Computed values

Within MACE-MPA-0 (machine-learned potential), CuFe₂O₆Sr₃ (P4/mmm) is found to have a bulk modulus of 93 GPa.
When HfGeO4 (I41/a) is measured, the bulk modulus is 242 GPa (high-pressure angle-dispersive powder X-ray diffraction). HfGeO4 (I-4m2) was studied in SevenNet-l3i5 (machine-learned potential), where its bulk modulus equals 167 GPa.
Within PBEsol, rhombohedral cesium germanium triiodide is found to have a bulk modulus of 17 GPa.
In the lab, SiO2 (P3121) shows a bulk modulus of 38 GPa (α-quartz). Within PBE, α-quartz silicon dioxide is found to have a bulk modulus of 31 GPa.
Within PBE, O₆SnSr₂Zr (P4/mmm) is found to have a bulk modulus of 148 GPa.
Within PBE, C₂MoSi (P3m1) is found to have a bulk modulus of 212 GPa.
In experiments on SiC (phase not stated), the bulk modulus is 220 GPa (approximate). Within rev-vdW-DF2, wurtzite silicon carbide (from an initial WZ structure) is found to have a bulk modulus of 216 GPa.
Within MACE-MPA-0 (machine-learned potential), ScSeTeTl (R3m) is found to have a bulk modulus of 34 GPa.
Pd2Ni2PtSi3 (Pm) was studied in PET-OMat-S (machine-learned potential), where its bulk modulus equals 146 GPa.
Within SevenNet-0 (machine-learned potential), Ba2ZrNbO6 (P4/mmm) is found to have a bulk modulus of 149 GPa.
As measured, Se (P3221) has a bulk modulus of 14.9 GPa (single crystal, high-pressure single-crystal X-ray diffraction). trigonal selenium was studied in LDA (remark: doubtful: it relaxed to a cell whose proportions differ from the given one's by over 8%), where its bulk modulus equals 39 GPa.
Within PBEsol, Se₂SnZn (Pm) is found to have a bulk modulus of 35 GPa.